First-principles data

PBE run on SnGe3SeTe3 (Cm), -2% biaxial strain in the (001) plane finished: lattice parameter a = 13.92 angstrom, lattice parameter b = 4.147 angstrom, c = 7.793 angstrom, crystallographic density Dx = 6.034 g cm⁻³, avg. NN distance rNN = 2.794 angstrom, minimum first-shell distance around Te = 2.812 angstrom
r2SCAN run on orthorhombic ordered SnS₀.₂₅Se₀.₇₅ (Pmmm, No. 47), keeping the Ge₄SSe₃ lattice finished: avg. NN distance rNN = 2.765 angstrom, ⟨dNN⟩ (Sn site, 6-fold coordination) = 2.784 angstrom
PBE run on InCr₂FeO₄Br₄, sheet (remark: not the ground state) finished: magnetic moment = 0.89 μB per atom
MACE-MPA-0 (machine-learned potential) run on tetragonal CeIr₂P₂ (P4/nmm, No. 129) finished: atomic volume = 16.7 Å³/atom
PET-OMat-S (machine-learned potential) run on cubic CdNiS₂ (Fd-3m, No. 227) finished: isotropic shear modulus μ (Hill approximation) = 31.37 GPa, Hill Young's modulus EH = 83.12 GPa, C11 = 146.2 GPa, C12 = 45.54 GPa, C44 = 22.63 GPa
WC run on hcp Ru (P63/mmc) finished: atomic volume = 13.4 Å³/atom; vs measured: volume = 13.57 Å³/atom (diffraction)
PBE run on Zn3Ga2O6 (R3m) finished: electron band mass = 0.17 m_e
PBE run on rhombohedral Ba₂NdSbO₆ (R-3, No. 148) finished: largest local magnetic moment (spin contribution) = 2.970 μ_B
PBE run on SnGeSe2 (Pmc21), +1% uniaxial strain along [100] (remark: doubtful: the k-points may have missed a band edge, or a crossing of bands) finished: electron band mass = 0.22 m_e
PET-OMAD-S (machine-learned potential) run on trigonal W₅MoN₆ (P3m1, No. 156) finished: formation enthalpy = -0.26 eV atom⁻¹
r2SCAN run on hcp Nb (P63/mmc) finished: atomic volume = 18.5 Å³/atom; vs measured: Nb (Im-3m): volume = 18.56 Å³/atom (diffraction)
PBEsol run on MnP-type nickel monogermanide finished: atomic volume = 13.1 Å³/atom; vs measured: volume = 13.40 Å³/atom (diffraction)
PBEsol run on orthorhombic ordered Rb₀.₅Li₀.₅TaO₃ (Pmm2, No. 25), keeping the KLiTa₂O₆ lattice finished: avg. NN distance rNN = 2.028 angstrom, ⟨dNN⟩ (Rb site, 12-fold coordination) = 2.838 angstrom
PBEsol run on trigonal ordered In₀.₂₅Ga₀.₂₅Al₀.₅N (P3m1, No. 156) finished: electron band mass = 0.20 m_e
WC run on tetragonal Fe₂Sb (P4/nmm, No. 129), keeping the Fe₂As lattice finished: DOS within ~0.2 eV of EF = 0.929 states/eV per atom, spin polarization near the Fermi level = -27.04 %, largest local magnetic moment (spin contribution) = 1.610 μ_B
LDA run on trigonal ordered ZrSe₀.₅Te₁.₅ (P3m1, No. 156) (remark: doubtful) finished: DOS within ~0.2 eV of EF = 0.350 states/eV per atom